DFT results

MnAuGa (space group P6₃/mmc) was studied in rev-vdW-DF2+SOC, where its net magnetic moment equals 1.14 μB per atom.
Within r²SCAN, Rh₃Cu₂In (space group P4/mmm) is found to have a net magnetic moment of 0.29 μB per atom.
Within MS2, WVS₃Se (space group P3m1) (+1% biaxial strain in the (0001) plane) is found to have a net magnetic moment of 0.16 μB per atom.
HfVSi₂O₇ (space group C2) (at 4.5 GPa) was studied in SCAN, where its net magnetic moment equals 0.27 μB per atom.
Rb₂VBr₄I₂ (space group C2/m) was studied in PBEsol+SOC, where its net magnetic moment equals 0.12 μB per atom.
iron monosilicide (space group P6/mmm) was studied in HSE06, where its net magnetic moment equals 1.18 μB per atom. In the lab, FeSi (phase not stated) shows a saturation moment per atom of 0.1 μB (5 K, disordered alloy, per Fe atom, magnetisation measurements).
TiCo₂Sn (space group Fm3̄m) (on the lattice of HfCo2Sn) was studied in PBEsol, where its net magnetic moment equals 0.50 μB per atom. When unstrained TiCo2Sn (Fm-3m) is measured, the saturation moment per atom is 0.48 μB.
Within r²SCAN, ScTi (space group P6̄m2) (3 + 3 superlattice) is found to have a net magnetic moment of 0.30 μB per atom.
Within TM, MoNbAl₆ (space group C2/m) is found to have a net magnetic moment of 0.07 μB per atom.
alpha-AuO₂F₆ (at 4 GPa) was studied in rVV10, where its net magnetic moment equals 0.11 μB per atom.
AgNi7 (space group P4/mmm) (on the lattice of AgCu7) was studied in r²SCAN, where its net magnetic moment equals 0.64 μB per atom.
Within r²SCAN, GeCu2O4 (space group C2/c) (-1.2% uniaxial strain along [100]) is found to have a net magnetic moment of 0.00 μB per atom.